Simulation summary

| compound | space group | case | theory | result | expt. |
|---|---|---|---|---|---|
| MoSeTe | P$\bar{3}$m1 | biaxially strained by +1.5% in the (0001) plane | rev-vdW-DF2 | lattice parameter along the a axis 3.472 angstrom; cell length c 13.52 angstrom; theoretical density 7.120 g/cc; mean nearest-neighbor separation 2.618 angstrom; d$_{min}$(Mo–first shell) 2.563 angstrom; longest Mo–neighbour distance in the first coordination sphere 2.729 angstrom | - |
| Fe$_2$PtNi | Cmmm | - | r2SCAN | net magnetization 1.7 μB/atom | - |
| layered rock-salt sodium indate | - | in the CuInO$_2$ lattice | HSEsol | computed smallest direct gap 2.573 eV | unstrained NaInO2 (rhombohedral delafossite, R-3m): band gap = 3.9 eV (powder, diffuse reflectance spectroscopy) |
| MgZn$_4$CdS$_6$ | C2 | - | PBEsol | hole effective mass (harmonic mean over directions) 0.395 m_e | - |
| WSSe | P3m1 | +2.4% biaxial strain in the (0001) plane | rev-vdW-DF2 | V/N 20 Å3/atom | - |
| InOH | Fddd | - | HSE06 | computed energy band gap 3.1 eV | - |
| AgInPCl | P$\bar{6}$m2 | under 4 GPa | PBE | density of states N(E) averaged over approximately E$_F$ ± 0.2 eV 0.486 states/eV per atom; ⟨v$_F$⟩ 5.432 10⁵ m/s | - |
| Hf$_2$Nb$_3$N$_5$ | I4/mmm | - | SevenNet-0 (machine-learned potential) | lowest Γ-point phonon frequency excluding acoustic modes (imaginary reported as negative) -35.03 cm^-1 | - |
| brookite (titanium dioxide) | - | - | PBEsol | low-frequency dielectric constant 64 | static permittivity = 80 (brookite, natural mineral sample) |
| HfZr$_3$O$_8$ | Pmm2 | biaxially strained by +2.4% in the (100) plane | PBE | computed energy band gap 4.1 eV | - |
| GeSi$_5$C$_6$ | P3m1 | under 6 GPa | PBE | hole effective mass (harmonic mean over directions) 0.615 m_e | - |
| Ni$_2$PtCuAl$_2$ | P$\bar{4}$m2 | - | MACE-MPA-0 (machine-learned potential) | V/N 16 Å3/atom | - |
| GaAl$_3$Sb$_4$ | P$\bar{4}$m2 | under 2 GPa | TPSS | computed smallest direct gap 1.074 eV | - |
| MgZnSe$_2$ | P3m1 | - | RPBE+D3 | hole effective mass (harmonic mean over directions) 0.376 m_e | - |
| ZnSnO3 | Pca21 | - | PBEsol | V/N 11 Å3/atom | - |
| Pb$_2$Cd$_2$S$_3$Se | P3m1 | - | PET-OMat-S (machine-learned potential) | V/N 32 Å3/atom | - |